DFT results

When Ni4Cd3Ge3 [P2/m] is calculated with DFT (PBE) (remark: doubtful: it includes the strain energy of another functional's geometry), the E<sub>f</sub> is -0.12 eV atom⁻¹. We ran PBE+D3(BJ) on ordered ReSSe<sub>0.5</sub>Te<sub>0.5</sub> [No. 156] and found that its density is 9.461 g/cm³, its mean distance to the closest neighbouring atom is 2.466 Å, its cell parameter a is 3.192 Å, its lattice parameter c is 12.79 Å and its average Re-site bond length (6 nearest neighbors) is 2.518 Å. We ran RPBE on GaAlNAs [No. 156] (under uniaxial strain of +1.2% in the [11-20] direction) and found that its theoretical energy gap is 0.00 eV. When a sheet of TaAsCl (uniaxially strained by +0.8% along a shortest lattice vector) is calculated with DFT (PBEsol) (remark: doubtful: the cells may differ in a second way, such as a distortion that only some of them made, so their differences needn't come from the stated change), the lowest q = 0 optical phonon frequency ν<sub>opt</sub> (minus sign if imaginary) is 95.56 cm⁻¹. Experiment gives unstrained CsAuCl3 (I4/mmm) a volume of 30.49 Å³/atom (diffraction). We ran DFT (PBE) on tetragonal CsAuCl<sub>3</sub> perovskite [No. 139] (under uniaxial strain of +1.6% in the [001] direction) and found that its volume is 33.3 Å³ per atom. We ran DFT (PBEsol) on MnZn [Pm-3m] (-1% biaxial strain in the (110) plane) and found that its magnetization M is 1.38 Bohr magnetons per atom. When Si0.5Ge0.5 (diamond-type random alloy, Fd-3m) is measured, the highest zone-centre phonon is 490 cm⁻¹ (film, 300 K, Raman scattering). When ordered Si<sub>0.5</sub>Ge<sub>0.5</sub> [No. 166] is calculated with DFT (LDA) (remark: without LO-TO splitting), the highest-frequency Γ mode without LO–TO splitting is 493 cm⁻¹. In experiments on unstrained NbN (P-6m2), the volume is 10.44 Å³/atom (diffraction). When WC-type NbN [P-6m2] (+1% biaxial strain in the (0001) plane) is calculated with optB88-vdW, the volume is 11.2 Å³ per atom. We ran PBE+SOC on a sheet of germanium(II) telluride (biaxial in-plane strain ε = +1%) and found that its electron affinity (EA) is 3.37 eV. When CdHgS2 [P3m1] (-1.2% biaxial strain in the (10-10) plane) is calculated with PET-OMAD-S (machine-learned potential), the volume is 24.8 Å³ per atom. When PdCuSn8 [C222] is calculated with DFT (PBEsol), the volume is 23.9 Å³ per atom. When La<sub>2</sub>Ni<sub>2</sub>I [No. 187] is calculated with PET-OMat-S (machine-learned potential), the volume is 26.5 Å³ per atom.